{"compound": "zincblende BeS", "system": "Bi replacing Be (Bi_Be), dopant: Bi, 12.5%", "method": "HSE06", "calculated widest DOS gap near the Fermi level EF [eV]": 1.091, "calculated E_LUMO − E_HOMO [eV]": 0.000, "lab value": "undoped BeS (F-43m): band gap = 5.5 eV"}
{"compound": "Ce2MgSi2", "space_group": "P4/mbm", "system": "Li replacing Mg (Li_Mg), sublattice concentration 1/6", "method": "PBEsol", "substitution energy [eV]": 0.32}
{"compound": "(10-11)-oriented Ni surface", "space_group": "R-3m", "system": "slab thickness = 10.5 Å", "method": "HSE06", "remark": "doubtful: it includes the strain energy of another functional's geometry", "surface energy σ [J/m2]": 1.69, "lab value": "Ni (Fm-3m): mean surface energy = 1.9 J/m² (solid-vapour, near melting point)"}
{"compound": "MoRh5Ga4", "space_group": "P4/mmm", "system": "(101) surface, 11.3 Å film", "method": "HSE06", "calculated band-gap energy [eV]": 0.00}
{"compound": "(11-20)-oriented La2AsSb surface", "space_group": "P63/mmc", "system": "slab thickness = 4.4 Å", "method": "r²SCAN", "CBM depth below vacuum [eV]": 2.89}
{"compound": "(0001)-oriented Ni3Cu2Ge2 surface", "space_group": "R-3m", "system": "slab thickness = 12.3 Å", "method": "PBEsol", "surface energy σ [J/m2]": 1.32}
{"compound": "bcc Ta", "method": "r²SCAN", "cell volume per atom [Å3/atom]": 18.1, "lab value": "volume = 18.06 Å³/atom (diffraction)"}
{"compound": "BaScO3", "space_group": "Pm-3m", "system": "Hf substituting for Sc, 1 in 8", "method": "r²SCAN", "density of electronic states g(E) within roughly 0.4 eV on either side of the Fermi level [states/eV per atom]": 0.938}
{"compound": "K2AuBr4", "space_group": "P4/mmm", "method": "r²SCAN", "unit-cell edge length a [angstrom]": 7.487, "unit-cell edge length c [angstrom]": 4.273, "crystal density [g/cm3]": 4.123, "mean nearest-neighbour distance [angstrom]": 2.813, "mean K–neighbor distance (8 nearest neighbors) [angstrom]": 3.403}
{"compound": "Co4N", "space_group": "Pm-3m", "system": "Cl replacing N (Cl_N), sublattice concentration 1/8", "method": "PBEsol", "density of electronic states g(E) within roughly 0.4 eV on either side of the Fermi level [states/eV per atom]": 1.153, "spin polarization near EF [%]": -59.25, "largest single-site spin moment (m_max) [μB]": 1.980}
{"compound": "Ga4Mg6Ba", "space_group": "P-6m2", "system": "neutral Mg vacancy (V_Mg) (11-fold site), 33-site supercell, all Δμ = 0 relative to the elemental phases", "method": "r2SCAN+SOC", "remark": "doubtful: it includes the strain energy of another functional's geometry", "formation energy E_f [eV]": 1.28}
{"compound": "Ti6CoGa2", "space_group": "P-62m", "method": "vdW-DF3-opt1", "density of electronic states g(E) within roughly 0.4 eV on either side of the Fermi level [states/eV per atom]": 1.223}